Simulation summary

compound, space group, case, functional, remark, result, lab value
scandium aluminum oxide Sc3AlO, Pmmm, at the lattice parameters of Sc3InO, r²SCAN, -, electron-phonon resistivity at 300 K 36 μΩ cm, -
silver mercury scandium selenide AgHg2ScSe4, I-42m, -, SevenNet-l3i5 (machine-learned potential), -, softest optical mode frequency at q = 0 (negative if unstable) 14.12 cm⁻¹, -
Ga4AlP2Bi3, R3m, -, SevenNet-0 (machine-learned potential), -, softest optical mode frequency at q = 0 (negative if unstable) 24.21 cm⁻¹, -
MgMnNi4Au2N2, I4/mmm, -3% biaxial strain in the (100) plane, r2SCAN+rVV10, not the ground state, "mean density of states in a window of roughly ±0.2 eV centred on E_F 0.394 states/eV per atom; degree of spin polarisation around E_F 1.28 %; largest atomic spin magnetic moment 3.096 Bohr magnetons; total energy per atom referenced to zero strain 20.48 meV/atom; average in-plane normal stress (+ tensile, − compressive) -10.01 GPa", -
PbSi3CGe3, Pmm2, -, LDA, -, average volume per atom 20 Å³ per atom, -
ordered CuIn0.5Ga0.5Te2, I-42m, -, PBEsol+D3(BJ), -, average volume per atom 27 Å³ per atom, -
lithium nickel phosphide LiNi2P2, I4/mmm, -, r²SCAN, -, unit-cell edge length a 3.739 Å; lattice parameter c 9.125 Å; mass density 4.849 g/cm3; mean nearest-neighbour (NN) spacing 2.326 Å; shortest center-to-vertex distance in the P coordination polyhedron 2.165 Å; longest P–X distance (X = first-shell neighbor) 2.221 Å, "a = 3.764, c = 9.202 Å (diffraction)"
Cu2LuLaO2Te2, P4mm, at the lattice parameters of LaLuCu2O2Se2, HSE, -, calculated band-gap energy 2.1 eV, -
ordered Ba0.5Sr0.5Mo0.5W0.5O4, I-4m2, -, LDA+U, -, Debye temperature Θ_D from the average sound velocity 246.1 K, -
SnGe6C, R3m, -, GFN1-xTB (tight binding), -, average volume per atom 22 Å³ per atom, -
intermetallic Pd2Ga2Al, P-3m1, -, GAM, -, E_f -0.5 eV per atom, -
Mo2MnS2Se4, P3m1, -, r2SCAN+rVV10, not the ground state; doubtful: two programs disagree under rVV10, magnetic moment per atom 0.3 μ_B/atom, -
intermetallic Mo4Rh3Pt, Cmm2, -, r²SCAN, -, E_f -0.3 eV per atom, -
half-Heusler PdZrGe, F-43m, -, vdW-DF2, without LO-TO splitting, maximum zone-center phonon frequency (no LO-TO splitting) 193 cm⁻¹, -
CsCl-type MgAu, -, +0.75% (001) biaxial strain, EAM (force field), -, "total energy per atom referenced to zero strain -0.366 meV/atom; average in-plane normal stress (+ tensile, − compressive) -0.402 GPa", -
intermetallic NbW6, R-3m, -, GFN1-xTB (tight binding), -, Voigt–Reuss–Hill shear modulus 139.4 GPa; E_Hill 362.0 GPa; elastic stiffness coefficient c11 507.2 GPa; elastic stiffness coefficient c12 204.9 GPa; elastic stiffness coefficient c13 171.6 GPa; elastic stiffness coefficient c33 579.2 GPa, -
copper indium scandium oxide Cu2InScO4, P2/m, -, GGA-PBEsol, -, softest optical mode frequency at q = 0 (negative if unstable) 34.90 cm⁻¹; direction-averaged lattice contribution to the thermal conductivity at room temperature 14.40 W/m-K; lattice thermal conductivity (κ_xx + κ_yy + κ_zz)/3 at room temperature with one isotope per element 14.59 W/m-K, -
4H-ZnS, P63mc, -1% uniaxial strain along [11-20], r²SCAN, without LO-TO splitting, maximum zone-center phonon frequency (no LO-TO splitting) 342 cm⁻¹, unstrained ZnS (F-43m): highest zone-centre phonon = 277 cm⁻¹ (Raman scattering at room temperature)
magnesium nitride, P63/mmc, -2.25% (0001) biaxial strain, r²SCAN, -, calculated band-gap energy 2.0 eV, unstrained Mg3N2 (Ia-3): band gap = 2.8 eV
In2YCsBr3Cl3, P1, -, MS1, doubtful, effective mass of electrons 1.05 m_0, -
barium lead fluoride Ba2PbF6, Immm, "+1.6% biaxial strain in (010), no Poisson relaxation", LDA (VWN), -, calculated smallest direct gap 5.041 eV, -
yttrium scandium indium nitride Y2Sc3In2N7, R3m, -1.5% (0001) biaxial strain, HSE, -, calculated band-gap energy 1.5 eV, -
NaBiTi2O6, Imm2, -, r²SCAN, doubtful, mean nearest-neighbour (NN) spacing 1.981 Å, -
AlB2N3, Imm2, external pressure of 2 GPa, r²SCAN, -, average volume per atom 7 Å³ per atom, -
lithium aluminum disulfide, P-4m2, -, GGA-PBEsol, -, elastic stiffness coefficient c33 69.15 GPa; elastic stiffness coefficient c44 20.60 GPa; Poisson's ratio (Hill) 0.325; longitudinal sound speed in the polycrystalline material 6.156 km s⁻¹; transverse elastic wave velocity in the polycrystal 3.132 km s⁻¹; Debye temperature Θ_D from the average sound velocity 388.2 K, -
intermetallic ScTiFe2Re2, Imm2, -, r²SCAN, doubtful, calculated band-gap energy 0.0 eV, -
Sb2S2Te, R-3m, -, HSE06+D3(BJ), -, calculated smallest direct gap 1.262 eV, -
zinc gallate spinel, -, -, GGA-PBEsol, -, E_f -1.9 eV per atom, -
barium magnesium fluoride Ba2MgF6, I4/mmm, -, B1WC, -, calculated band-gap energy 8.7 eV, -
tin sesquioxide, C2/m, "+2% biaxial strain in (001), no Poisson relaxation", rVV10, -, softest optical mode frequency at q = 0 (negative if unstable) 55.37 cm⁻¹, -
ordered Mg0.5Zn0.5O, P4/nmm, external pressure of 8 GPa, SevenNet-0 (machine-learned potential), -, average volume per atom 9 Å³ per atom, -
intermetallic Be5Sc, P6/mmm, -, WC, -, mean density of states in a window of roughly ±0.2 eV centred on E_F 0.279 states/eV per atom, -